First-principles data

| Compound | Symmetry | Method | Remark | Calculated band gap [eV] | measured |
|---|---|---|---|---|---|
| AgI | R3m | HSE06 | - | 2.14 | AgI (cubic): band gap 2.8 eV |
| Co2IO6 | P-31c | r2SCAN | - | 1.59 | - |
| Ba6EuTe7 | R-3 | PBE | - | 0.09 | - |
| SrBi2O4 | C2/m | HSE06 | - | 3.73 | - |
| VPt3 | Pm-3m | PBE | - | 0.00 | - |
| ZrCl4 | P2/c | r2SCAN+rVV10 | - | 3.92 | - |
| AgAuIn2Te4 | Pbam | HSE06 | - | 1.03 | - |
| ordered Rb0.5Na0.5TlTe2 | I422 | HSE06 | - | 0.52 | - |
| AgGdTe2 | P3m1 | r2SCAN+rVV10 | - | 1.33 | - |
| Li4SnS4 | I-42m | HSE06 | - | 3.87 | Li4SnS4 (orthorhombic, Pnma): band gap 3.54 eV |
| rhombohedral KAsF6 | R-3 | PBE0 | - | 8.88 | - |
| Ac2ZrSeS4 | Pmc2_1 | HSE06 | - | 0.96 | - |
| TlF2 | P2_1/c | HSE06 | - | 2.88 | - |
| Tl2PtCl6 | Fm-3m | HSEsol | - | 2.75 | - |
| monoclinic KClO3 | - | HSE06+D3 | - | 7.29 | band gap 8.0 eV (reflection and photoemission yield spectra) |
| Ar2K3F3 | I4/mmm | r2SCAN+rVV10 | - | 5.83 | - |
| ordered Cs0.5K0.5AgTe | P-3m1 | HSE06 | - | 1.45 | - |
| ScAlO3 | P6_3/mmc | r2SCAN | - | 4.58 | - |
| stibnite-type BiSbSe3 | - | HSE06 | - | 1.35 | - |
| V2SI2 | P-3m1 | r2SCAN+rVV10 | - | 1.67 | - |
| TmAgF4 | P4/nbm | HSE06 | 4f levels left out | 4.76 | - |
| Hf2TiN4 | R3m | r2SCAN | - | 1.53 | - |
| LaFeSb2 | P4/nmm | r2SCAN | - | 0.00 | - |
| HfI3 | C2/m | HSE06 | - | 1.01 | - |
| CaIrPb | Pnma | r2SCAN | - | 0.00 | - |
| RbAu3Se2 | P-3m1 | DD-r2SCANH with spin-orbit coupling | - | 2.46 | - |
| KNa2AsS4 | I-42m | HSEsol | - | 3.13 | - |
| TiAl3-type VPd3 | - | r2SCAN | - | 0.00 | - |
| Y2CuInSe4 | Cmcm | HSE06 | - | 1.06 | - |
| CaTi2O4 | Cmcm | HSE06 | - | 0.00 | - |
| CsHgF | Pnma | HSE06 | - | 2.84 | - |
| AlVO4 | I-4 | HSE06 | - | 5.01 | - |